Computed values

When a neutral magnesium vacancy defect (VMg) (site 2 of 2) in Mg3Hf3Tl2 in #38 (32-atom cell) is calculated with LDA, the density of electronic states g(E) within roughly 0.4 eV on either side of the Fermi level is 0.662 states/eV per atom.
Measurements on bulk InAgTe2 (chalcopyrite, I-42d) find a band gap of 0.96 eV. When the (100) face of InAgTe2 in #113 (11.0 Å film) is calculated with r²SCAN+D3(BJ), the computed band gap is 0.58 eV.
We ran PET-OMat-S (machine-learned potential) on Ta2WNb3C3N3 in P31m and found that its G_Hill is 155.8 GPa, its isotropic Young's modulus in the Voigt–Reuss–Hill (VRH) scheme is 401.2 GPa, its elastic tensor component C11 is 536.7 GPa, its elastic tensor component C12 is 214.7 GPa, its elastic tensor component C13 is 191.7 GPa and its elastic tensor component C33 is 557.0 GPa.
We ran PBEsol on the (100) face of PtNiSi2 in #31 (7.0 Å film) and found that its mean nearest-neighbor separation is 2.303 Å, its separation of the film's two opposite outermost atomic planes is 5.253 Å and its shortest interatomic distance is 2.229 Å.
Experimentally, TiSi2 (Fddd) has a work function of 4.1 eV. When the (001) face of C49-titanium disilicide (8.9 Å film) is calculated with PBE, the E_vac − EF is 4.47 eV.
We ran PBEsol on SnGeSi2O8 in Imm2 and found that its computed band gap is 2.60 eV.
When a neutral silicon vacancy defect (VSi) (next to 2 Mo, 5 Si and 3 W) in ordered W0.75Mo0.25Si2 in #47 (24-atom cell, from the pure elements) is calculated with PET-OMAD-S (machine-learned potential), the ΔEf is 2.41 eV.
When a neutral gallium vacancy defect (VGa) in ordered Ga0.5Al0.5N in #156 (36-atom cell) is calculated with PBEsol, the computed widest DOS gap near the Fermi level EF is 2.168 eV and the computed energy of the lowest unoccupied state relative to the highest occupied state is 0.163 eV.
We ran B3LYP on tantalum on the niobium site (Ta_Nb) in NbVO5 in #8 (1 in 4) and found that its computed widest DOS gap near the Fermi level EF is 3.458 eV and its computed energy of the lowest unoccupied state relative to the highest occupied state is 3.458 eV.
We ran LDA on the (001) surface of B-Ta2O5 in C2/c (5.4 Å film) and found that its ionisation energy is 7.82 eV.
We ran HSE06@PBE on the (110) face of MgGeP2 (magnesium germanium diphosphide) in #122 (8.2 Å film) and found that its E_vac − E_CBM is 4.14 eV.
We ran PBEsol+D3(BJ) on a two-dimensional (2D) nanosheet of Cd3HgCl5Br3 in #8 (1 layer) and found that its ionisation energy is 7.39 eV.
When iodine on the selenium site (ISe) (site 3 of 3) in ordered WS0.5Se1.5 in #187 (1 in 18) is calculated with SevenNet-0+D3(BJ) (machine-learned potential), the ΔE_sub is 0.75 eV.
We ran r²SCAN+D3(BJ) on a neutral sulfur vacancy defect (VS) (site 1 of 4) in TaMo3S8 in #25 (24-atom cell, from the pure elements) and found that its ΔEf is 3.54 eV.
When MgO (Fm-3m) is measured, the volume is 9.35 Å³/atom (300 K, diffraction). When MgO in Fm-3m is calculated with MACE-MPA-0 (machine-learned potential), the V/N is 9.6 A^3/atom.
We ran PET-MAD-S 1.6 (machine-learned potential) on WMoS2O2 in Cmmm and found that its bulk modulus is 210 GPa.